DFT results

formula & symmetry & system & functional & result & experiment \\
\hline
B4 ZnO & - & +0.8% uniaxial strain along [1-100] & MACE-MPA-0 (machine-learned potential) & elastic strain energy 0.283 meV/atom; axial stress under uniaxial loading (tensile positive) 0.915 GPa & - \\
ZnHgCdS3 & P3m1 & +6.75% shear strain between [1-100] and [11-20] & CHGNet 0.3.0 (machine-learned potential) & elastic strain energy 3.205 meV/atom; shear stress τ 0.684 GPa & - \\
CdCaPF & P4/nmm & - & rVV10 & V/N 19 Å³/atom & - \\
3C-AlN & - & -0.8% biaxial strain in the (110) plane & PBE+D3(BJ) & calculated min. direct gap 4.066 eV & AlN (F-43m): smallest direct gap = 5.93 eV (film, spectroscopic ellipsometry) \\